In the lab, undoped SrS (face-centred cubic, Fm-3m) shows a band gap of 4.3 eV. According to PBEsol, P_S in B1 strontium sulphide (1-in-27 replacement) has a theoretical maximum bandgap in the neighbourhood of the Fermi energy of 1.772 eV and a theoretical HOMO-LUMO energy gap ΔEHL of 0.000 eV.
At the r2SCAN+rVV10 level, strontium zirconium oxide in Pnma, no. 62 shows a theoretical maximum bandgap in the neighbourhood of the Fermi energy of 4.216 eV and a theoretical HOMO-LUMO energy gap ΔEHL of 4.216 eV.
According to HSE06@PBE, Te_Se (site 4 of 7) in ordered MoS0.25Se1.75 in P3m1, no. 156 (1-in-21 replacement) has a theoretical maximum bandgap in the neighbourhood of the Fermi energy of 1.095 eV and a theoretical HOMO-LUMO energy gap ΔEHL of 1.095 eV.
According to HSE06, Si_Al (site 1 of 2) in AlBN2 in P3m1, no. 156 (1 in every 8, with -2% equibiaxial strain parallel to (0001) in the ordered crystal's frame) has a theoretical maximum bandgap in the neighbourhood of the Fermi energy of 4.054 eV and a theoretical HOMO-LUMO energy gap ΔEHL of 0.000 eV.
At the HSEsol level, In2Ga5AlSe8 in P3m1, no. 156 shows a theoretical maximum bandgap in the neighbourhood of the Fermi energy of 1.424 eV and a theoretical HOMO-LUMO energy gap ΔEHL of 1.424 eV.
When GeO2 (P42/mnm) is measured, the band gap is 4.68 eV (rutile, 10 K, optical absorption). At the r2SCAN0 level, rutile germanium oxide shows a theoretical maximum bandgap in the neighbourhood of the Fermi energy of 4.765 eV and a theoretical HOMO-LUMO energy gap ΔEHL of 4.765 eV.
When Mg0.5Zn0.5O (alloy, P63mc) is measured, the band gap is 4.5 eV (film). At the LDA level, ordered Mg0.5Zn0.5O in R-3m, no. 166 (-1.6% biaxial strain in the (0001) plane ({111} of the parent cubic lattice)) shows a theoretical maximum bandgap in the neighbourhood of the Fermi energy of 2.429 eV and a theoretical HOMO-LUMO energy gap ΔEHL of 2.429 eV.
At the revPBE level, Sb_S in ordered MgSe0.75S0.25 in Pm-3m, no. 221 (1-in-4 replacement) shows a theoretical maximum bandgap in the neighbourhood of the Fermi energy of 1.194 eV and a theoretical HOMO-LUMO energy gap ΔEHL of 0.000 eV.
According to PBEsol, Pb2CuTeO6 in I4/m, no. 87 (remark: doubtful) has a theoretical maximum bandgap in the neighbourhood of the Fermi energy of 0.698 eV.
At the r2SCAN+D3(BJ) level, P_Se in Mo2S2SeTe in P3m1, no. 156 (1-in-4 replacement) shows a theoretical maximum bandgap in the neighbourhood of the Fermi energy of 0.335 eV and a theoretical HOMO-LUMO energy gap ΔEHL of 0.000 eV.
According to PBE0, neutral Vac_N in Ge2N2O in Cm, no. 8 (cell size N_atoms = 30) (remark: doubtful) has a theoretical maximum bandgap in the neighbourhood of the Fermi energy of 1.811 eV.
At the LDA level, neutral Vac_Al (site 2 of 2) in Sc3InAl2N6 in C2, no. 5 (cell size N_atoms = 36) (remark: doubtful: the moment doesn't fit the electron count, so bands are partly filled on this k-mesh) shows a theoretical maximum bandgap in the neighbourhood of the Fermi energy of 1.161 eV and a theoretical HOMO-LUMO energy gap ΔEHL of 0.000 eV.
At the vdW-DF2 level, P_N (next to 3 Al and 1 Sc) in ordered Sc0.5Al0.5N in P3m1, no. 156 (1-in-18 replacement) shows a theoretical maximum bandgap in the neighbourhood of the Fermi energy of 2.627 eV and a theoretical HOMO-LUMO energy gap ΔEHL of 2.627 eV.
At the HSE06@PBE level, Sb substituting for Si in Cs2SiF6 in Fm-3m (1 in 4) shows a theoretical maximum bandgap in the neighbourhood of the Fermi energy of 4.512 eV, a theoretical HOMO-LUMO energy gap ΔEHL of 1.542 eV, a net spin magnetic moment per cell of 1 μ_B and a largest on-site spin moment of 0.269 μ_B.
According to r2SCAN, P_Se in HfSSe in P3m1, no. 156 (1-in-9 replacement) has a theoretical maximum bandgap in the neighbourhood of the Fermi energy of 0.935 eV and a theoretical HOMO-LUMO energy gap ΔEHL of 0.000 eV.
In experiments on MgSiAs2 (I-42d), the band gap is 1.83 eV. At the SCAN level, chalcopyrite magnesium silicon arsenide shows a theoretical maximum bandgap in the neighbourhood of the Fermi energy of 1.496 eV and a theoretical HOMO-LUMO energy gap ΔEHL of 1.496 eV.
Measurements on MnAl2O4 (Fd-3m) find an ordered moment of 3.3 μB (spinel, for Mn, neutron diffraction). According to HSE03, manganese aluminum oxide spinel has a theoretical maximum bandgap in the neighbourhood of the Fermi energy of 4.383 eV, a theoretical HOMO-LUMO energy gap ΔEHL of 4.383 eV and a largest on-site spin moment of 4.494 μ_B.
According to PBEsol0, In2GaN3 in P3m1, no. 156 has a theoretical maximum bandgap in the neighbourhood of the Fermi energy of 1.564 eV and a theoretical HOMO-LUMO energy gap ΔEHL of 1.564 eV.
When BiB3O6 (C2) is measured, the band gap is 4.55 eV (single crystal). According to HSE06@PBE, α-BiBO in C2, no. 5 has a theoretical maximum bandgap in the neighbourhood of the Fermi energy of 5.264 eV and a theoretical HOMO-LUMO energy gap ΔEHL of 5.264 eV.
At the r2SCAN level, Sr8H8Br7Cl in P4mm, no. 99 (far configuration) shows a theoretical maximum bandgap in the neighbourhood of the Fermi energy of 4.315 eV and a theoretical HOMO-LUMO energy gap ΔEHL of 4.315 eV.
At the r2SCANh level, a neutral O vacancy (next to 4 Sn) in MgSn2O3 in P21/m (24-atom cell) shows a theoretical maximum bandgap in the neighbourhood of the Fermi energy of 1.161 eV and a theoretical HOMO-LUMO energy gap ΔEHL of 1.161 eV.
As measured, unstrained ZnS (4H, P63mc) has a band gap of 3.85 eV. At the HSE06@PBE level, 4H-ZnS in P63mc (under +1.6% of biaxial strain in the (0001) plane) shows a theoretical maximum bandgap in the neighbourhood of the Fermi energy of 3.285 eV and a theoretical HOMO-LUMO energy gap ΔEHL of 3.285 eV.
According to PBE, ordered Sn0.125Si0.875 in I-42m, no. 121 has a theoretical maximum bandgap in the neighbourhood of the Fermi energy of 0.522 eV and a theoretical HOMO-LUMO energy gap ΔEHL of 0.522 eV.
At the GFN1-xTB (tight binding) level, Ge3Si4 in Imm2, no. 44 shows a theoretical maximum bandgap in the neighbourhood of the Fermi energy of 0.317 eV and a theoretical HOMO-LUMO energy gap ΔEHL of 0.317 eV.